Simulation summary

Calculations on Hf3Sb (Pm-3n) with r2SCAN+D3(BJ) yield a density of states within about 0.2 eV of the Fermi level of 1.093 states/eV per atom. With DFT (PBEsol), we obtain for rhombohedral In2PbCl6 (R3, #146) a formation energy of -1.1 eV/atom. With DFT (PBEsol), we obtain for orthorhombic BaMgGe (Pnma, #62) a lowest optical phonon at the zone centre (negative if imaginary) of 54.39 cm⁻¹. Calculations on Ti2Si3C5 (P3m1) with r2SCAN meta-GGA yield a formation energy of -0.3 eV/atom. Calculations on cubic Ni3PdCd8 (Pm-3m, #221) with SCAN (remark: doubtful) yield a density of states within about 0.4 eV of the Fermi level of 0.432 states/eV per atom. With HLE16, we obtain for tetragonal BeHg3S4 (I-42m, #121) an electron effective mass of 0.19 m_e. With r2SCANh, we obtain for orthorhombic ScIn2AlN4 (Amm2, #38) a computed band gap of 2.3 eV. With DFT (PBEsol), we obtain for cubic Zr6AgIn (Pm-3, #200) a Poisson's ratio (Hill average) of 0.284, a longitudinal speed of sound in a polycrystal of 4.920 km/s, a transverse speed of sound in a polycrystal of 2.702 km/s and an elastic Debye temperature of 325.0 K. Calculations on Ti2PdAu (Fm-3m) with WC yield a volume of 16 Å³/atom. Experiment gives SnSe2 (P-3m1) a volume of 25.64 Å³/atom (diffraction). Calculations on orthorhombic stannic selenide (Fdd2, #43) with MACE-MPA-0 (machine-learned potential) yield a volume of 36 Å³/atom. Calculations on HgPd2Cu3 (P-3m1) with TM yield a volume of 14 Å³/atom. With HSE06 hybrid DFT, we obtain for tetragonal ordered CdSe0.5Te0.5 (I-42d, #122) a computed smallest direct gap of 1.407 eV.